Simulation summary

Mn$_2$Cu$_9$Sb (manganese copper antimonide) (P4/mmm), at 4.5 GPa
functional: r2SCAN
volume: 12.8 Å³ per atom

LuSnO (lutetium tin oxide) (P4/nmm)
functional: PBEsol
volume: 18.7 Å³ per atom

PbMgSe$_2$ (lead magnesium selenide) (P4/mmm)
functional: r2SCAN
volume: 23.4 Å³ per atom

BaSb$_3$ (barium antimonide) (P2$_1$/c)
functional: HSE06
volume: 36.8 Å³ per atom

NaNbS$_2$ (sodium niobium sulfide) (P$\bar{6}$m2)
functional: vdW-DF-cx
volume: 17.9 Å³ per atom
lab value: NaNbS2 (P63/mmc): volume = 17.81 Å³/atom (diffraction)

ordered GaSb$_{0.25}$As$_{0.75}$ (Cm), +3% axial strain in the [001] direction
functional: HSE06
volume: 24.8 Å³ per atom

Ni4GaGe3 (R3)
functional: PBEsol
volume: 12.5 Å³ per atom

tetragonal LaVO4 (I41/amd), +1.5% biaxial strain in the (001) plane
functional: HSE06
volume: 15.5 Å³ per atom
lab value: unstrained LaVO4 (P21/c): volume = 13.91 Å³/atom (diffraction)

ZnSnO$_3$ (zinc tin oxide) (R32)
functional: r2SCAN
volume: 11.4 Å³ per atom

Ca$_2$Sc$_2$O$_5$ (calcium scandium oxide) (P4/mmm)
functional: r2SCAN
volume: 13.6 Å³ per atom

TaNb5C6 (R32)
functional: PET-MAD-S 1.6 (machine-learned potential)
volume: 13.1 Å³ per atom

ordered Sr$_{0.5}$Ca$_{0.5}$SnO$_3$ (P4/mmm)
functional: SCAN+rVV10
volume: 13.1 Å³ per atom

cinnabar HgTe, -3.6% axial strain in the [0001] direction
functional: LAK
volume: 38.0 Å³ per atom
lab value: unstrained HgTe (F-43m): volume = 33.85 Å³/atom (diffraction)

Mg$_2$Pt$_3$Si (magnesium platinum silicide) (R$\bar{3}$m)
functional: PBEsol
volume: 15.9 Å³ per atom

NiAgPd2In2 (P3m1)
functional: PET-MAD-S 1.6 (machine-learned potential)
volume: 16.3 Å³ per atom

Y$_2$BiO$_2$ (yttrium bismuth oxide) (I4/mmm), at 2.5 GPa
functional: r2SCAN
volume: 19.6 Å³ per atom

Al$_4$Zr$_2$C$_5$ (aluminum zirconium carbide) (R$\bar{3}$m), biaxially strained by +1.5% in the (10$\bar{1}$0) plane
functional: r2SCAN
volume: 12.3 Å³ per atom
lab value: unstrained Al4Zr2C5 (R3m): volume = 11.86 Å³/atom (diffraction)

Pd-Cu compound PdCu (R$\bar{3}$m), at 6 GPa
functional: rSCAN
volume: 13.0 Å³ per atom
lab value: PdCu (Pm-3m) at ambient pressure: volume = 13.34 Å³/atom (diffraction)

Zn$_2$In$_2$S$_2$Se$_3$ (P$\bar{3}$m1)
functional: LDA
volume: 22.0 Å³ per atom

Rb$_2$PdH$_6$ (rubidium palladium hydride) (Fm$\bar{3}$m), biaxially strained by -1% in the (001) plane
functional: PET-OMat-S+D3(BJ) (machine-learned potential)
volume: 16.4 Å³ per atom

Pb$_5$CdSn$_2$Te$_8$ (lead cadmium tin telluride) (Cm)
functional: PBEsol
volume: 31.8 Å³ per atom

TiTaO$_4$ (titanium tantalum oxide) (P2$_1$/c)
functional: PBEsol
volume: 11.0 Å³ per atom

Tl$_2$NbO$_3$F (I4mm), -0.5% axial strain in the [100] direction
functional: r2SCAN
volume: 16.9 Å³ per atom

Mo2VN (P63/mmc)
functional: PBEsol
volume: 12.6 Å³ per atom

Li$_2$SiWO$_6$ (R$\bar{3}$), ordering with R$\bar{3}$ symmetry, 100% of pairs unlike
functional: MACE-MPA-0 (machine-learned potential)
volume: 10.8 Å³ per atom

Cd3Zn3SSe5 (Cm)
functional: PBEsol
volume: 24.5 Å³ per atom

Mg2IrO4 (P2/m)
functional: SevenNet-0 (machine-learned potential)
volume: 11.0 Å³ per atom

C$_5$H$_5$Cl$_3$Ti (P2$_1$/m), at 1.5 GPa
functional: PET-OMat-S+D3(BJ) (machine-learned potential)
volume: 12.6 Å³ per atom
lab value: C5H5Cl3Ti (P21/m) at ambient pressure: volume = 14.71 Å³/atom (296 K, diffraction)

Mn$_3$Se$_4$ (manganese selenide) (Fd$\bar{3}$m)
functional: optPBE-vdW
remark: not the ground state
volume: 22.7 Å³ per atom

Pb7S3SeTe3 (R3m)
functional: r2SCAN
volume: 30.4 Å³ per atom

Ti$_3$HfCN$_3$ (P4/mmm), +1.5% axial strain in the [110] direction
functional: HSE06
volume: 10.2 Å³ per atom

WNb2 (P-1)
functional: PBEsol
volume: 16.7 Å³ per atom